Calculated properties

compound; symmetry; case; theory; remark; result; expt.
Ti3Ir2CoAl3; P-62m; -; DFT (PBEsol); -; "average DOS within approximately ±0.2 eV of the Fermi level 0.520 states/eV per atom; spin polarization near the Fermi level 19.63 %; largest atomic spin magnetic moment 0.321 μB"; -
ordered Cs0.5K0.5Br; R-3m; at 2 GPa; DFT (r2SCAN); -; lowest Γ-point phonon frequency excluding acoustic modes (imaginary reported as negative) 73.75 cm^-1; -
Ga5Al2PAs6; R3m; -; DFT (r2SCAN); without LO-TO splitting; maximum zone-center phonon frequency (no LO-TO splitting) 388 cm^-1; -
MoNb2CN2; I4/mmm; -; DFT (r2SCAN); -; volume 10.7 Å3/atom; -
AcGaF6; R-3m; at 12 GPa; DFT (PBEsol); -; lowest Γ-point phonon frequency excluding acoustic modes (imaginary reported as negative) -111.2 cm^-1; -
Hf2TiS3Se3; P3m1; -; DFT (LDA); doubtful: it includes the strain energy of another functional's geometry; E_f -1.39 eV per atom; -
La2RhSe; P4/mmm; -; hybrid DFT (HSE06); -; calculated bandgap energy 0.00 eV; -
Ti3S5Se; P3m1; -; DFT (PBEsol); -; average DOS within approximately ±0.2 eV of the Fermi level 0.566 states/eV per atom; -
AlPt; Pmma; on the lattice of CoPt; hybrid DFT (HSE06); -; calculated bandgap energy 0.00 eV; unstrained AlPt (P213): band gap = 0 eV (a metal, no gap)
V2Cu; Fmmm; -; PET-MAD-S 1.6 (machine-learned potential); -; lowest Γ-point phonon frequency excluding acoustic modes (imaginary reported as negative) 96.49 cm^-1; -
InAsS; P21/m; +2.4% uniaxial strain along [100]; BEEF-vdW; without LO-TO splitting; maximum zone-center phonon frequency (no LO-TO splitting) 277 cm^-1; -
Sb2Se2Te; R3m; -; rMGGAC; -; calculated bandgap energy 0.68 eV; -